Calculated properties

Cu2ZnSnS4 [Ama2] by DFT-LDA → enthalpy of formation -0.46 eV atom⁻¹ [expt.: Cu2ZnSnS4 (I-4): formation enthalpy -468 kJ/mol (at 298 K, by reaction calorimetry from simple sulphides)]
YWN<sub>3</sub> [C2/c], external pressure of 5 GPa by DD-r²SCANH → calculated lowest direct band-gap energy E<sub>dir</sub> 3.887 eV